First-principles data

Compound  Space group  System  Method  Remark  Result  experiment
rubidium graphite (RbC8)  P6/mmm, hexagonal  (10-10) facet, 8.5 Å film  PW91  doubtful: it includes the strain energy of another functional's geometry  surface formation energy 2.63 J/m²  -
tetragonal BaTiO3  P4mm  -  hybrid DFT (HSE06)  -  computed E_gap 3.34 eV  band gap 3.2 eV